We ran HSE06@PBE on BaZnF$_4$ (Cmc2$_1$) and found that its theoretical smallest direct gap is 7.159 eV.

When CaF2 (Fm-3m) is measured, the highest zone-centre phonon is 320 cm⁻¹ (fluorite, Raman spectroscopy). We ran GGA-PBEsol on CaF2 (Fm-3m) (remark: without LO-TO splitting) and found that its highest optical phonon frequency at Γ is 320 1/cm.

We ran r²SCAN on FeAsI (Pmn2$_1$) and found that its electron band mass is 1.72 m₀.

We ran GW (G0W0@PBE) on tetragonal RbTaO$_3$ and found that its theoretical bandgap energy is 3.34 eV.

We ran GGA-PBE on SnWO$_5$ (I4mm) (remark: doubtful: it includes the strain energy of another functional's geometry) and found that its formation enthalpy is -1.71 eV per atom.

When Al$_3$P$_2$N (Cmc2$_1$) is calculated with PET-OMAD-S (machine-learned potential), the K$_0$ is 110 GPa.

Experimentally, unstrained Cr2As (P4/nmm) has a volume of 13.64 Å³/atom (diffraction). When Cr$_2$As (P4/nmm) (-2% biaxial strain parallel to (001)) is calculated with PET-OMat-S (machine-learned potential), the V/N is 13.0 Å³ per atom.

When HfZr4S10 (R-3m) is calculated with DFT-LDA, the mean density of states in a window of roughly ±0.4 eV centred on E$_F$ is 0.252 states/eV per atom.